DFT results

LaBiAl2O6 (P-3m1) by DFT-r2SCAN → mass per unit volume 6.265 g/cm3, average nearest-neighbor distance ⟨d_NN⟩ 1.960 angstrom, a-axis lattice constant 3.627 angstrom, c-axis length 11.58 angstrom, mean distance d_avg of the 6 nearest atoms from the Bi site 2.368 angstrom
ordered In0.25Ga0.75BO3 (R32, no. 155), biaxially strained by -2.4% in the (0001) plane, cell otherwise fixed by HSE06@PBE → theoretical band gap 4.51 eV
AlMn (Pm-3m, no. 221), under +4.5% shear between [110] and [001] by DFT-r2SCAN (remark: doubtful) → strain energy 10.82 meV/atom, shear stress component 5.263 GPa
hexagonal La2O3 (P-3m1), -1.5% biaxial strain in the (0001) plane by revPBE → cell volume per atom 16.8 Å3/atom; vs measured: unstrained La2O3 (Ia-3): volume = 18.62 Å³/atom (diffraction)
ordered W0.25Mo0.75S1.75Te0.25 (P3m1, no. 156), biaxially strained by -1% in the (0001) plane by HSE06@PBE → theoretical band gap 0.88 eV
AgF6Na2Sc (Fm-3m, no. 225) by DFT-PBEsol → cell volume per atom 16.2 Å3/atom
As5B2In3 (Cm, no. 8), fixed Ga3B2As5 cell by DFT-PBEsol → average nearest-neighbor distance ⟨d_NN⟩ 2.333 angstrom, mean distance d_avg of the 4 nearest atoms from the In site 2.651 angstrom
ordered Ge0.2Si0.8 (R3m, no. 160), biaxially strained by -0.75% in the (0001) plane by DFT-PBE → theoretical band gap 0.58 eV; vs measured: Ge0.2Si0.8 (alloy, amorphous): optical gap = 1.62 eV (film, hydrogenated (a-Si1-xGex:H), glow discharge)
Te (Pmma, no. 51) by DFT (LDA) (remark: doubtful: it includes the strain energy of another functional's geometry) → ΔE relative to P3221 18.83 meV/atom
SSeW (P-6m2, no. 187), biaxially strained by -3% in the (0001) plane by PBE+D3(BJ) → static dielectric constant ε_0 12.8
T2-B2SiTa5 (I4/mcm, no. 140) by MS2 (remark: doubtful: it includes the strain energy of another functional's geometry) → heat of formation -0.63 eV per atom
La3O6Y (P3m1, no. 156), -1% uniaxial strain parallel to [1-100] by HSE06@PBE → theoretical band gap 5.87 eV
AlAs2Ga2P (I-4m2, no. 119) by DFT (LDA) → theoretical direct gap E_g,dir 1.404 eV
wurtzite CdSe (P63mc) by DFT-r2SCAN → cell volume per atom 28.9 Å3/atom; vs measured: volume = 28.05 Å³/atom (diffraction)
ordered Rb0.5K0.5LuS2 (C2/m, no. 12) by DFT-PBE → mass per unit volume 4.833 g/cm3, average nearest-neighbor distance ⟨d_NN⟩ 2.848 angstrom, a-axis lattice constant 15.21 angstrom, length of lattice vector b 3.988 angstrom, c-axis length 6.909 angstrom, ∠(a, c) of the conventional cell 98.65 deg
Sn2SeTe (P4/mmm), +0.75% biaxial strain in the (100) plane by r²SCAN+rVV10 → theoretical band gap 0.00 eV
ordered MgS0.5Te0.25Se0.25 (P-4m2, no. 115) by DFT-PBEsol → hole effective mass (harmonic mean over directions) 0.661 m_0
AsLiO2 (P4mm, no. 99), fixed LiSbO2 cell by DFT (LDA) → theoretical band gap 1.12 eV
B2 BeNi, biaxially strained by -0.8% in the (001) plane by DFT-PBEsol (remark: without LO-TO splitting) → top zone-centre optical mode 507 cm^-1
epsilon-FeSi (P2_13, no. 198) by DFT-PBE → mass per unit volume 6.272 g/cm3, average nearest-neighbor distance ⟨d_NN⟩ 2.286 angstrom, a-axis lattice constant 4.463 angstrom, mean distance d_avg of the 13 nearest atoms from the Fe site 2.553 angstrom; vs measured: density = 6.1 g/cm³ (cubic, 298 K), a = 4.486 Å (B20 cubic chiral, single crystal, 300 K, single-crystal X-ray diffraction)
C6Si5Sn (P3m1, no. 156) by GFN1-xTB (tight binding) → elastic constant C13 82.39 GPa, elastic constant C33 425.4 GPa, elastic constant C44 96.85 GPa
CdHg3Mg2O6 (R3, no. 146), biaxially strained by -1% in the (0001) plane by DFT-PBEsol → perpendicular strain ε_⊥ along the (0001) normal 0.972 %
ordered Hf0.5Zr0.5GeO4 (Cm, no. 8), fixed HfZrTi2O8 cell by DFT-PBE (remark: doubtful) → hole effective mass (harmonic mean over directions) 4.342 m_0
SiSe2 (C2), -1% biaxial strain in the (001) plane by HSE06@PBE → theoretical direct gap E_g,dir 2.593 eV